* VNaCs2I6 [P-3m1]: r2SCAN+SOC largest local spin magnetic moment μ_spin 2.069 Bohr magnetons, maximum absolute local orbital moment 0.039 Bohr magnetons
* corundum-type V2O3 [R-3c], +3% uniaxial strain along [11-20]: HSE06 largest local spin magnetic moment μ_spin 1.900 Bohr magnetons [observed: unstrained V2O3 (R-3c): ordered moment = 1.2 μB (for V)]
* GaIrCaSrO6 [Cm], -2% uniaxial strain along [001]: PBEsol largest local spin magnetic moment μ_spin 0.879 Bohr magnetons, energy relative to the unstrained structure 3.114 meV per atom, uniaxial normal stress (compression negative) -4.138 GPa
* Rb2PuO2Cl4 [C2/m], +2.4% biaxial strain in the (001) plane: PBEsol+U largest local spin magnetic moment μ_spin 2.356 Bohr magnetons
* ErSeBr [Pmmn]: MS-B86bl (remark: not the ground state) largest local spin magnetic moment μ_spin 2.790 Bohr magnetons
* Mn3FeB3 [Cmcm]: PBE largest local spin magnetic moment μ_spin 2.030 Bohr magnetons
* ZnCuP2O7 [C2/m]: HSE06 (remark: not the ground state) largest local spin magnetic moment μ_spin 0.805 Bohr magnetons
* InGdS2 [R-3m]: PBEsol+U+SOC largest local spin magnetic moment μ_spin 6.831 Bohr magnetons, maximum absolute local orbital moment 0.007 Bohr magnetons
* K3NiO2 [P42/mnm]: r²SCAN largest local spin magnetic moment μ_spin 0.849 Bohr magnetons
* MnAgO2 [P-1]: LDA+U largest local spin magnetic moment μ_spin 3.651 Bohr magnetons
* Rb2MgMnF6 [P4/mmm], +1.5% biaxial strain in the (001) plane: PBEsol (remark: not the ground state) largest local spin magnetic moment μ_spin 4.103 Bohr magnetons, energy relative to the unstrained structure 2.413 meV per atom, average in-plane stress (tensile positive) 1.832 GPa
* Zn2VSe4 [I-4]: HSE06 largest local spin magnetic moment μ_spin 1.205 Bohr magnetons
* VBaAs2O8 [C2/m], at 10 GPa: r²SCAN largest local spin magnetic moment μ_spin 0.981 Bohr magnetons
* C14H8Fe2N6O4S4 [P-1], at 6 GPa: r2SCAN+D3(BJ) largest local spin magnetic moment μ_spin 1.872 Bohr magnetons
* Li2CoS2O8 [P21/c]: PBE+U largest local spin magnetic moment μ_spin 2.770 Bohr magnetons [observed: ordered moment = 3.33 μB (for Co, 1.85 K, neutron powder diffraction)]
* RuMn4Zr5 [P4/mmm], on the lattice of Nb5Mn4Ru: LDA largest local spin magnetic moment μ_spin 0.000 Bohr magnetons